RuCo3Ni (Imm2)
functional: MACE-MPA-0 (machine-learned potential)
Hill shear modulus: 115.5 GPa
Hill Young's modulus E_H: 293.7 GPa
Γ-point frequency of the computational cell's topmost phonon branch: 221.5 cm-1
Poisson's ratio (Voigt–Reuss–Hill average): 0.271
speed of sound (longitudinal, polycrystalline): 6.198 km s⁻¹
shear sound speed (polycrystalline): 3.473 km s⁻¹

ZrTi3Co2Ni2Ge4 (Pm), at 4.5 GPa
functional: r²SCAN+rVV10
DOS near E_F (about ±0.4 eV): 0.668 states/eV per atom

C10H7Cl2NO3S (P-1)
functional: r²SCAN+D3(BJ)
formation energy from the elements: -0.29 eV atom⁻¹

Ca3Ni7SiGe (R-3m, No. 166), R-3m order with 100% unlike pairs
functional: HISS
remark: doubtful: it includes the strain energy of another functional's geometry
E − E(R3m ordering): 0.018 meV/atom

Y5Sc3Sb6As2 (R-3m, No. 166)
functional: DFT-PBEsol
volume per atom: 26.0 Å3/atom

Na2GaH5 (P4/mmm), on the lattice of Na2AlH5
functional: DFT-r2SCAN
reciprocal of the direction-averaged inverse hole effective mass: 0.759 m_0

PtPd2NiGe4 (Pm, No. 6), +4.5% uniaxial strain along [001], other dimensions held
functional: DFT-r2SCAN
DOS near E_F (about ±0.2 eV): 0.329 states/eV per atom
strain energy E_s: 17.47 meV/atom
stress along the uniaxial loading direction (positive for tension): 7.682 GPa

In2Ga2BN5 (R3m, No. 160)
functional: DFT-r2SCAN
computed minimum direct energy gap: 0.464 eV

lanthanum gallate (Imma, No. 74)
functional: DFT-r2SCAN
Debye temperature Θ_D from the average sound velocity: 441.3 K

C8H7BrO2 (P-1, No. 2)
functional: r²SCAN+D3(BJ)
remark: doubtful
electron effective mass m*: 6.20 m_0

SrO6Br2 (C2/c)
functional: DFT-r2SCAN
reciprocal of the direction-averaged inverse hole effective mass: 2.350 m_0
Hill shear modulus: 18.95 GPa
Hill Young's modulus E_H: 47.24 GPa
Poisson's ratio (Voigt–Reuss–Hill average): 0.246
speed of sound (longitudinal, polycrystalline): 3.820 km s⁻¹

Ta2SnS4Se2 (P3m1, No. 156), -1.2% biaxial strain in the (0001) plane
functional: r²SCAN+D3(BJ)
volume per atom: 21.4 Å3/atom

ordered Ge0.375Si0.625C (P3m1, No. 156)
functional: rev-vdW-DF2
formation energy from the elements: 0.49 eV atom⁻¹

NbAlRu (Pmma)
functional: DFT-PBEsol
volume per atom: 15.3 Å3/atom

cubic SrMoO3 (Pm-3m)
functional: DFT-PBEsol
formation energy from the elements: -2.50 eV atom⁻¹
measured: formation enthalpy -306 kcal/mol (298 K)

CuIrSnSe4 (Imma, No. 74)
functional: DFT-HSE06
remark: doubtful: it includes the strain energy of another functional's geometry
formation energy from the elements: -0.49 eV atom⁻¹

BaTiSe3 (P4mm)
functional: DFT-r2SCAN
DOS near E_F (about ±0.2 eV): 0.136 states/eV per atom

CdSc2O4 (P-42m, No. 111)
functional: TM
reciprocal of the direction-averaged inverse hole effective mass: 1.969 m_0

MnNiAl2 (P4/mmm, No. 123)
functional: r²SCAN+rVV10
computed E_gap: 0.00 eV

CaZn2O3 (Immm, No. 71), at 20 GPa
functional: optB88-vdW
computed minimum direct energy gap: 2.310 eV

PtIn2SnO6 (R3, No. 146)
functional: DFT-r2SCAN
volume per atom: 12.8 Å3/atom

Ti2SnPtS8 (P2/m, No. 10), -1% biaxial strain in the (001) plane
functional: rev-vdW-DF2
volume per atom: 19.8 Å3/atom

Ba2Cu4Sn3Bi (P-4m2, No. 115), +2% biaxial strain in the (100) plane, other dimensions held
functional: DFT-HSE06
computed E_gap: 0.00 eV

Hg4Cu3 (I4/mmm, No. 139)
functional: DFT-PBEsol
remark: without LO-TO splitting
highest Γ-point phonon frequency: 191 cm-1

BaSrMnZn2As2O2 (I4mm)
functional: DFT-r2SCAN
lattice parameter a: 4.180 Å
c-axis lattice parameter: 19.12 Å
density: 5.889 g/cm³
mean nearest-neighbour distance: 2.434 Å
shortest Sr–X distance (X in the first shell): 2.621 Å
maximum first-shell bond length around strontium: 2.621 Å

Mg2Au3Ag4 (C2/m, No. 12)
functional: DFT-PBEsol
computed E_gap: 0.00 eV

C10H2CuF12O4 (P-1, No. 2)
functional: optPBE-vdW
volume per atom: 11.6 Å3/atom
measured: volume 12.02 Å³/atom (100 K, diffraction)

CoPb2 (C2/m, No. 12)
functional: PET-OMat-S (machine-learned potential)
bulk modulus B: 47 GPa

BaPd2S4 (P21/m)
functional: DFT-r2SCAN
volume per atom: 22.4 Å3/atom

CoGaAl2 (Cmcm, No. 63), -2% biaxial strain in the (010) plane
functional: DFT-HSE06
computed E_gap: 0.00 eV

W3VS7Te (P3m1, No. 156), spins ferromagnetic
functional: HSE06+D3(BJ)
maximum spin magnetic moment on a single atom: 1.121 μ_B

ordered In0.6Al0.4P (C2/m, No. 12)
functional: DFT-PBEsol
DOS near E_F (about ±0.2 eV): 0.437 states/eV per atom